Calculated properties

A15 Nb₃Pt (space group Pm3̄n, no. 223)
functional: DFT-PBE
density of states within about 0.2 eV of the Fermi level: 1.263 states/eV per atom

L10 NiFe (space group P4/mmm, no. 123), (100) biaxial strain, ε = -1.5%
functional: DFT-PBEsol
density of states within about 0.2 eV of the Fermi level: 0.640 states/eV per atom
mean Fermi velocity: 4.514 10⁵ m/s
spin polarisation near the Fermi level: -27.79 %
largest spin moment on one atom: 2.497 μB
energy relative to the unstrained cell: 7.798 meV/atom
mean in-plane stress, positive in tension: -7.464 GPa
observed: unstrained Fe0.5Ni0.5 (alloy, Fm-3m): ordered moment = 2.6 μB (for Fe, neutron diffraction and magnetometry)

ZrTi₂N₃ (space group Immm, no. 71), (001) biaxial strain, ε = -0.5%
functional: DFT-PBEsol
density of states within about 0.2 eV of the Fermi level: 0.407 states/eV per atom
energy relative to the unstrained cell: 0.998 meV/atom
mean in-plane stress, positive in tension: -2.895 GPa

MgCu2-type ZrFe₂, -2.25% uniaxial strain parallel to [110]
functional: optB88-vdW
density of states within about 0.2 eV of the Fermi level: 1.070 states/eV per atom
spin polarisation near the Fermi level: -17.75 %
largest spin moment on one atom: 1.623 μB
observed: unstrained ZrFe2 (Fd-3m): ordered moment = 2.11 μB (single crystal, for Fe, 4.2 K, polarized and unpolarized neutron diffraction)